DFT results

When ScBiO$_{3}$ in R32, no. 155 is calculated with MACE-MPA-0 (machine-learned potential), the volume is 14 Å³ per atom. Experiment gives ScBiO3 (C2) a volume of 13.73 Å³/atom (diffraction).